DFT results

Pb2ZrO5 [P21/c]
functional: r2SCAN+rVV10
heat of formation: -2.1 eV atom⁻¹

LiTl2CuSiTe4 [Ima2]
functional: r2SCAN+rVV10
D_calc: 6.44 g/cm3
energy relative to competing phases: 32 meV/atom
cohesive energy: 3.15 eV atom⁻¹

NaCo2F6 [P312]
functional: r2SCAN+U
volume per atom: 12 Å^3/atom

TiCo3B [P4/mbm]
functional: DFT (r2SCAN)
G: 131 GPa
tensile modulus: 331 GPa

ZrMn2GaGe [I4mm]
functional: DFT (r2SCAN)
energy relative to competing phases: 133 meV/atom
total density of states (TDOS) at E_F: 0.50 per eV per atom

Rb3Cr2Se4 [C2/c]
functional: r2SCAN+rVV10
D_calc: 3.97 g/cm3
energy relative to competing phases: 68 meV/atom
cohesive energy: 3.35 eV atom⁻¹

cesium strontium iodide [Pnma]
functional: DFT (r2SCAN)
bulk modulus B: 16 GPa

LaTiN2 [P4/nmm]
functional: DFT (PBEsol)
volume per atom: 14 Å^3/atom

barium sulfate [P4/nmm]
functional: hybrid DFT (HSE06)
calculated band gap: 6.5 eV

LaTi4Pd2 [Cmmm]
functional: DFT (r2SCAN)
heat of formation: -0.4 eV atom⁻¹

Ho2In3(310) [P4/m]
functional: DFT (r2SCAN)
WF: 3.6 eV

Cu2MnTiO6 [P-3m1]
functional: r2SCAN+U
remark: the magnetic order is undecided
site magnetic moment (max.): 3.50 μ_B
magnetization: 0.17 T
unsigned degree of spin polarisation at E_F: 56 %
energy gain of the FM state over the most stable alternative spin configuration: 0.0 meV per magnetic atom

AgBi2SbO6 [Pc]
functional: r2SCAN+rVV10
total magnetic moment per atom: 0.0 Bohr magnetons per atom

Y4B [Cmcm]
functional: DFT (r2SCAN)
volume per atom: 27 Å^3/atom

high-temperature clinopyroxene LiCrSi2O6
functional: r2SCAN+U+rVV10
site magnetic moment (max.): 2.39 μ_B
magnetization: 0.00 T
energy gain of the FM state over the most stable alternative spin configuration: -1 meV per magnetic atom
experiment: LiCrSi2O6 (monoclinic pyroxene, low-temperature, P21/c): ordered moment 2.06 μB (powder, for Cr, neutron diffraction)

Li5NiO4 [Pmmn]
functional: r2SCAN+U
G: 47 GPa
tensile modulus: 120 GPa